Simulation summary

Crystal & Symmetry & Case & experiment & Functional & Remark & Result \\
\hline
trigonal SrCdAlSi2 & P3m1, #156 & - & - & DFT-PBE & - & lattice constant a 4.308 Å; lattice constant c 7.564 Å; density 3.869 g/cm³; mean distance to the nearest neighbour 2.730 Å \\
trigonal ordered MnTe0.5Se0.5 & P3m1, #156 & - & - & hybrid DFT (HSE06) & - & largest spin moment on one atom 4.536 μB \\
rhombohedral Sr4ZrO6 & R-3c, #167 & - & - & DFT-PBEsol & doubtful & hole mass (harmonic mean over directions) 1.426 m_e \\
LaAlTe3 & P3m1 & - & - & PBE+D3(BJ) & - & hole mass (harmonic mean over directions) 0.527 m_e; shear modulus (Hill average) 13.80 GPa; Young's modulus (Hill average) 35.80 GPa; elastic constant C11 52.77 GPa; elastic constant C12 21.82 GPa \\
wurtzite ZnSe & P6_3mc, #186 & - & volume = 22.39 Å³/atom (diffraction) & MACE-MPA-0 (machine-learned potential) & - & volume 23.8 Å³ per atom \\
orthorhombic ScTaNb2Mn2 & Imm2, #44 & -3% (001) biaxial strain, out-of-plane dimension fixed & - & RPBE & - & density of states within about 0.2 eV of the Fermi level 0.686 states/eV per atom \\
monoclinic Ca2CrAs2O9 & P2_1/m, #11 & - & - & PBE+U & - & largest spin moment on one atom 2.240 μB \\
orthorhombic LiC & Immm, #71 & under biaxial strain of -1.2% in the (001) plane & LiC (Immm): a = 3.652, b = 4.831, c = 5.434 Å (diffraction, on the paper's own axes); unstrained LiC (orthorhombic, Immm): density = 1.31 g/cm³ (X-ray) & DFT-PBEsol & - & lattice constant a 3.530 Å; lattice constant b 4.750 Å; lattice constant c 5.330 Å; density 1.408 g/cm³; mean distance to the nearest neighbour 1.709 Å; shortest distance from C to its first shell of neighbours 1.257 Å \\